DFT results

Hf1 Si2 Zr1 (space group Pmm2); DFT (PBEsol); formation energy -0.63 eV/atom
O6 Pb2 Ru1 Zr1 (space group Pmm2); DFT-LDA; density of states within about 0.2 eV of the Fermi level 0.429 states/eV per atom; spin polarisation near the Fermi level 10.81 %; largest spin moment on one atom 0.492 μB
Hg2 Pb3 Se5 (space group C2/m); DFT (r2SCAN) (remark: doubtful: the gap is so narrow that the bands may be inverted); mean electron effective mass 0.23 m_e
Bi1 Sb1 Sn1 Te4, 2D form, -1.5% equibiaxial in-plane strain; DFT (PBE); energy relative to the unstrained cell 3.429 meV/atom; mean in-plane stress, positive in tension -1.514 N/m
Al1 Bi2 O6 Sc1 (space group R3), under biaxial strain of +2% in the (0001) plane; hybrid DFT (HSE06); calculated smallest direct gap 4.304 eV
C4 Ge3 Si1 (space group P-43m), +2% strain along the [001] axis, no transverse cell relaxation; r2SCAN+D3(BJ); mean electron effective mass 0.37 m_e
Sn2OF2 (space group C2/m), +0.5% biaxial strain in the (001) plane; r2SCAN+rVV10; calculated smallest direct gap 2.835 eV
H1 S1 (space group F-43m); DFT-LDA; density of states within about 0.2 eV of the Fermi level 0.468 states/eV per atom; mean Fermi velocity 7.140 10⁵ m/s; energy relative to the P41212 structure 722.5 meV/atom
Al2 Si2 Y1 (space group P-3m1), pressure: 2 GPa; DFT (PBEsol); lowest optical phonon at the zone centre (negative if imaginary) 155.8 cm⁻¹
As1 Mn1 Rh1 (space group P-62m); DFT (PBEsol); net magnetic moment 1.05 μB/atom
Ge1 Na2 Zn1 (space group Cmcm); WC (remark: doubtful); density of states within about 0.2 eV of the Fermi level 0.087 states/eV per atom
MnP-type PtGe (space group Pnma); DFT (PBE) (remark: doubtful: it includes the strain energy of another functional's geometry); formation energy -0.45 eV/atom; vs experimental value: formation enthalpy = -90.79 kJ/mol, or -0.4705 eV/atom (direct synthesis calorimetry)
Mg1 O4 Zn3 (space group R3m), +3% strain along the [1-100] axis, no transverse cell relaxation; DFT (PBEsol); mean distance to the nearest neighbour 1.989 Å; shortest distance from Mg to its first shell of neighbours 1.984 Å; longest distance from Mg to its first shell of neighbours 1.995 Å
Al1 In1 N2 (space group P4/nmm); DFT (PBE); elastic constant C33 256.6 GPa; elastic constant C44 85.15 GPa; Poisson's ratio (Hill average) 0.279; longitudinal speed of sound in a polycrystal 6.856 km/s; transverse speed of sound in a polycrystal 3.796 km/s; elastic Debye temperature 566.4 K
Cd1 N1 Te3 (space group C2/m); PBE+D3(BJ); density of states within about 0.2 eV of the Fermi level 0.492 states/eV per atom
fluorite-type MgF2 (space group Fm-3m); PBEsol+D3(BJ); bulk modulus 97 GPa; vs experimental value: MgF2 (rutile, P42/mnm): bulk modulus = 101.6 GPa (isothermal, converted from adiabatic, ultrasonic)